First-principles data

compound & symmetry & case & theory & remark & result & measured \\
\hline
InSbSe3 & R3m & - & PBE+D3(BJ) & - & average electron effective mass 0.20 m₀ & - \\
(010)-oriented LiSrSbS3 surface & P21/c & 12.4 Å thick & PBE & - & conduction band minimum below the vacuum level 3.79 eV & - \\
ordered WS0.5Se1.5 & C2/m & - & HSE06@PBE & - & calculated E_g 1.36 eV & - \\
SnGe2SeTe2 & P3m1 & Sb atom occupying a Ge lattice site (next to 6 Te), sublattice concentration 1/8 & SevenNet-0 (machine-learned potential) & - & substitution energy E_sub 0.12 eV & - \\
TiAs2 & Pnnm & (010) surface, 9.8 Å film & r²SCAN & - & calculated E_g 0.00 eV & - \\
TaNbSi & P3m1 & - & PBE & - & density of electronic states g(E) within roughly 0.2 eV on either side of the Fermi level 0.494 states/eV per atom; average v_F 5.042 10⁵ m/s; modulus of rigidity (Hill average) 37.59 GPa; E_VRH 104.6 GPa; elastic stiffness constant C11 204.3 GPa; elastic stiffness constant C12 115.7 GPa & - \\
ordered MnSi0.5Ge0.5 & P21 & - & LDA & - & magnetic moment per atom 0.47 μB per atom & MnSi0.5Ge0.5 (alloy, B20 cubic chiral, P213): saturation moment per atom 0.5 μB (high-field magnetization) \\
Si9C8As & R3m & distant dopant pair & vdW-DF-cx & doubtful: it includes the strain energy of another functional's geometry & pair interaction energy (negative = attractive) -1.066 eV & - \\
MgSiN2 & P3m1 & (11-20) surface, 6.2 Å film & HSE06@PBE & - & calculated smallest direct gap 3.181 eV & MgSiN2 (Pna21): smallest direct gap 6.35 eV (film, optical transmittance) \\
SnGeTe2 & P4/mmm & neutral Te vacancy (next to 2 Ge and 4 Sn), 32-atom cell, from the pure elements & PBEsol & doubtful & defect formation energy 1.90 eV & - \\
(110)-oriented zinc-blende CdSe surface & - & 6.6 Å thick & PBE+D3(BJ) & doubtful: it includes the strain energy of another functional's geometry & E_surf 0.46 J/m² & - \\
schafarzikite-type ZnSb2O4 & - & B atom occupying a Zn lattice site, sublattice concentration 1/4 & PBE & - & substitution energy E_sub 0.16 eV & - \\
antiferrodistortive SrTiO3 & - & vanadium atom occupying a Ti lattice site, sublattice concentration 1/8 & PBEsol & - & substitution energy E_sub 2.21 eV & - \\
LaYAl2O6 & Imm2 & neutral Al-on-Y antisite, 40-atom simulation cell, with respect to the elemental phases & PBEsol & - & defect formation energy 4.03 eV & - \\
CuSb2GaSe5 & P3m1 & sheet, 1 layer thick & PBE+D3(BJ) & doubtful & E_vac − E_F 4.54 eV & - \\
α-InI3O9 & - & - & PBEsol+D3(BJ) & - & calculated E_g 3.29 eV & - \\
HfSTe & P3m1 & sheet, 2 layers & PBE & doubtful & E_vac − E_F 4.91 eV & - \\
SiO2 & Pna21 & - & PBE & - & calculated largest energy gap near the Fermi level 5.607 eV; calculated energy separation between the highest filled and lowest empty states 5.607 eV & SiO2 (amorphous, fused silica): band gap 8.9 eV \\
YSc2InN4 & I-4m2 & - & PBEsol & - & elastic stiffness constant C13 114.1 GPa; elastic stiffness constant C33 346.7 GPa; elastic stiffness constant C44 134.6 GPa & - \\
strontiofluorite (SrF2) & - & O atom occupying a F lattice site, sublattice concentration 1/16 & SevenNet-l3i5 (machine-learned potential) & - & substitution energy E_sub 4.62 eV & - \\
ceria (CeO2) & Fm-3m & neutral interstitial O, Ce-rich limit, 24-atom supercell & PBEsol & - & defect formation energy 7.01 eV & - \\
(001)-oriented wolframite-type InNbO4 surface & - & 5.2 Å thick & HSE06@PBE & - & calculated smallest direct gap 4.476 eV & - \\
(100)-oriented Co4Pd3 surface & C2/m & 10.4 Å thick & PBEsol & - & E_vac − E_F 4.74 eV & - \\
(100)-oriented IrNiGe2 surface & Pmn21 & 7.3 Å thick & r²SCAN & doubtful: it includes the strain energy of another functional's geometry & E_surf 1.76 J/m² & - \\
(11-20)-oriented AlBNP surface & P3m1 & 6.3 Å thick & PBE & - & ⟨d_NN⟩ 1.699 Å; film thickness measured between the outermost atomic centers 5.300 Å; smallest interatomic separation 1.417 Å & - \\
anti-ThCr2Si2-type La2BiO2 & - & neutral H interstitial, 25-atom simulation cell, with respect to the elemental phases & SevenNet-l3i5 (machine-learned potential) & - & defect formation energy 0.67 eV & - \\
TlScS2 & P63/mmc & Sn atom occupying a Sc lattice site, doped at 1 in 8, biaxially strained by +1% in the (0001) plane & PBEsol & - & unit-cell edge length a 3.766 Å; c 14.70 Å; average nearest-neighbor distance at the 6-coordinate dopant site 2.647 Å; ΔV/V (per-atom volumes) 0.371 % & - \\
CdSnHg2Te4 & P4/mmm & - & PBEsol & - & unit-cell edge length a 4.303 Å; c 12.09 Å; ρ_calc 8.479 g/cc; ⟨d_NN⟩ 3.000 Å; mean bond length at the Te site for 6-fold coordination 3.036 Å & - \\
monoclinic NaOH & P21/m & Cl atom occupying an O lattice site, sublattice concentration 1/8 & HSE06 & doubtful & M_tot per cell 0.000 μ_B; largest local magnetic moment (spin contribution) 0.000 μ_B & - \\
Cu2OSe & P-4m2 & neutral Se interstitial, 32-atom cell & PBE & - & density of electronic states g(E) within roughly 0.4 eV on either side of the Fermi level 0.434 states/eV per atom & - \\
(111)-oriented vacancy-ordered double perovskite Rb2SnBr6 surface & - & 18.4 Å thick & HSE06@PBE & - & calculated smallest direct gap 2.466 eV & - \\
Ga6P5N & P31m & - & MACE-MPA-0 (machine-learned potential) & - & longitudinal wave velocity of the polycrystalline aggregate 5.514 km/s; transverse acoustic velocity v_T in polycrystalline form 3.107 km/s; elastic-constant Debye temperature T_D 385.1 K & - \\